First-principles data

PBE+D3(BJ) predicts that WPI (space group P-6m2) has a density of states within about 0.2 eV of the Fermi level of 0.544 states/eV per atom.
DFT (LDA) predicts that trigonal ordered Mg₀.₂₅Zn₀.₇₅O (space group P3m1) has a hole mass (harmonic mean over directions) of 0.615 m_e.
DFT-PBEsol gives RhNiCuAl3 (space group P4mm) an energy of formation of -0.66 eV/atom.
RPBE gives a 2D sheet of vanadium(IV) sulfide (VS₂) (uniaxial strain of +3% in the sheet plane, transverse to the shortest primitive vector, no Poisson relaxation) a density of states within about 0.2 eV of the Fermi level of 0.269 states/eV per atom, a spin polarisation near the Fermi level of -16.46 % and a largest spin moment on one atom of 0.899 μB.
MACE-MPA-0 (machine-learned potential) predicts that L10 titanium monoaluminide (+2% uniaxial deformation along [100], cell otherwise fixed) (remark: without LO-TO splitting) has a top optical phonon of 264 cm-1.
DFT (r2SCAN) predicts that AuAlO2 (space group R-3m) (started as C2/m) (remark: doubtful: it includes the strain energy of another functional's geometry) has an energy relative to the R-3m structure of -0.02 meV/atom.
DFT (r2SCAN) predicts that monoclinic ordered Sc₀.₇₅In₀.₂₅N (space group P2₁/m) ([100] axis strained uniaxially by -0.75%) has a lattice constant a of 5.515 Å, a lattice constant b of 3.232 Å, a lattice constant c of 10.68 Å, a density of 5.413 g/cm³, a mean distance to the nearest neighbour of 2.241 Å and a shortest distance from In to its first shell of neighbours of 2.303 Å.
PET-MAD-S 1.6 (machine-learned potential) gives orthorhombic ordered Hf₀.₅Ti₀.₅Si₂ (space group Amm2) ([001] axis strained uniaxially by -1.5%) a volume of 15.0 Å³/atom.
Stillinger-Weber (force field) gives rhombohedral ordered Hg₀.₅Zn₀.₅Te (space group R3m) an energy relative to the P3m1 order with 33% unlike pairs of -0.010 meV/atom.
HSE06@PBE predicts that alpha-gallium sesquioxide (-3% (0001) biaxial strain) has a calculated band gap of 4.85 eV. In the lab, unstrained Ga2O3 (α, corundum, R-3c) shows a band gap of 5.1 eV.
PET-OMat-S (machine-learned potential) gives orthorhombic NbW₄ (space group Fmmm) an energy of formation of -0.03 eV/atom.
GW (G₀W₀@PBE) predicts that rhombohedral LaAlO3 (space group R-3c) has a calculated smallest direct gap of 6.040 eV. In experiments on it, the band gap is 5.6 eV (single crystal, optical measurement).
DFT (r2SCAN) gives V3GeN (space group Cmcm) (at 2.5 GPa) a density of states within about 0.2 eV of the Fermi level of 0.689 states/eV per atom.
PET-MAD-S 1.6 (machine-learned potential) predicts that orthorhombic copper indium disulfide (CuInS₂) (space group Pmn2₁) has a shear modulus (Hill average) of 22.06 GPa, a Young's modulus (Hill average) of 59.36 GPa, a Poisson's ratio (Hill average) of 0.345, a longitudinal speed of sound in a polycrystal of 4.444 km/s, a transverse speed of sound in a polycrystal of 2.160 km/s and an elastic Debye temperature of 260.7 K. Measurements on CuInS2 (I-42d) find a Debye temperature of 273 K (calorimetric, low-temperature heat capacity).
PBE+D3(BJ) gives AuGaSSe (space group Cm) (-1% biaxial strain in the (001) plane) a mean Fermi velocity of 3.024 10⁵ m/s, an energy relative to the unstrained cell of 1.738 meV/atom and a mean in-plane stress, positive in tension of -1.257 GPa.
DFT-PBEsol predicts that orthorhombic RuCo₂Ni₃Si₃ (space group Amm2) has a density of 7.914 g/cm³, a mean distance to the nearest neighbour of 2.248 Å, a lattice constant a of 3.534 Å, a lattice constant b of 9.883 Å, a lattice constant c of 5.758 Å and a mean distance from the Co site to its 15 nearest neighbours of 2.684 Å.
DFT (r2SCAN) gives monoclinic PbCd₅S₂Se₄ (space group Cm) (+1.5% uniaxial deformation along [010], cell otherwise fixed) a mean distance to the nearest neighbour of 2.632 Å, a shortest distance from Cd to its first shell of neighbours of 2.536 Å and a longest distance from Cd to its first shell of neighbours of 2.721 Å.
SevenNet-0 (machine-learned potential) predicts that orthorhombic Pb₄Sn₂S₄TeSe (space group Amm2) (+1% (001) biaxial strain) has an energy relative to the unstrained cell of 1.133 meV/atom and a mean in-plane stress, positive in tension of 0.623 GPa.
mBJ predicts that Al2PAs (space group R3m) has a mean electron mass of 0.37 m_e.
PET-MAD-S 1.6 (machine-learned potential) gives tetragonal NaTlTe₂ (space group I4̄m2) a volume of 31.9 Å³/atom.
DFT-PBE gives orthorhombic Sc₄Al₃N₇ (space group Immm) a calculated smallest direct gap of 0.772 eV.
DFT (LDA) gives orthorhombic PbCd₄Se₅ (space group Imm2) a volume of 29.1 Å³/atom.
DFT-PBEsol gives a 2D sheet of zirconium(IV) telluride (ZrTe₂) (+1.5% in-plane biaxial strain) a lowest optical phonon at the zone centre (negative if imaginary) of 97.63 cm⁻¹.
GFN1-xTB (tight binding) gives trigonal WMo₃S₃Se₅ (space group P3m1) (-2.4% (0001) biaxial strain) (remark: doubtful: it relaxed to a cell whose proportions differ from the given one's by over 8%) a hole mass (harmonic mean over directions) of 0.961 m_e, an energy relative to the unstrained cell of 12.53 meV/atom and a mean in-plane stress, positive in tension of -4.611 GPa.